Simulation summary

| crystal | symmetry | system | functional | remark | result | observed |
|---|---|---|---|---|---|---|
| wurtzite AlSb | P63mc | - | r2SCAN+rVV10 | - | atomic volume 29.3 Å3/atom | AlSb (F-43m): volume = 28.86 Å³/atom (diffraction) |
| FeCoNi2 | Pmm2 | - | optB86b-vdW | - | density of states within about 0.2 eV of the Fermi energy 1.039 states/eV per atom; mean Fermi velocity ⟨vF⟩ 2.609 10⁵ m/s; spin polarization near the Fermi level -67.30 %; largest local magnetic moment (spin contribution) 2.569 μB | - |
| Hf2ZrTiO8 | C222 | uniaxial strain ε = -0.8% along [001] | r²SCAN | - | atomic volume 13.3 Å3/atom | - |
| Ag7CuNi4Sn4 | Pm | -2% isotropic strain within the (010) plane | GGA-PBE | - | calculated bandgap energy 0.00 eV | - |
| ScInN2 | R-3m | -0.8% isotropic strain within the (0001) plane | GGA-PBEsol | - | E(ε) − E(0) 2.136 meV/atom; direction-averaged in-plane stress σip (positive for tension) -3.647 GPa | - |
| InGa3O6 | R3 | uniaxially strained by -2.25% along [0001], zero transverse strain | PET-MAD-S 1.6+D3(BJ) (machine-learned potential) | - | E(ε) − E(0) 5.209 meV/atom; σ_uniaxial (tensile > 0) -7.352 GPa | - |
| Pt3ZnO6 | Cmmm | +1.5% uniaxial strain along [100] | GGA-PBEsol | doubtful: the gap is so narrow that the bands may be inverted | electron effective mass m* 0.61 m0 | - |
| Ba2TiSnO6 | Amm2 | +1% uniaxial strain along [001] | GGA-PBE | - | electron effective mass m* 0.45 m0 | - |
| ScBN2 | Pmn2_1 | - | MACE-MPA-0+D3(BJ) (machine-learned potential) | - | softest optical mode frequency at q = 0 (negative if unstable) -247.0 cm⁻¹ | - |
| Li2SbBiO6 | R3 | - | MACE-MPA-0 (machine-learned potential) | - | atomic volume 12.4 Å3/atom | - |
| Rb2MgZnF6 | P4/mmm | -0.75% isotropic strain within the (001) plane | PET-OMAD-S (machine-learned potential) | - | E(ε) − E(0) 0.661 meV/atom; direction-averaged in-plane stress σip (positive for tension) -1.052 GPa | - |
| gamma-TaNO | - | uniaxial strain ε = -0.5% along [010] | GGA-PBEsol | - | harmonic average of the effective mass of holes over crystal directions 1.050 m0; E(ε) − E(0) 0.349 meV/atom; σ_uniaxial (tensile > 0) -1.523 GPa | - |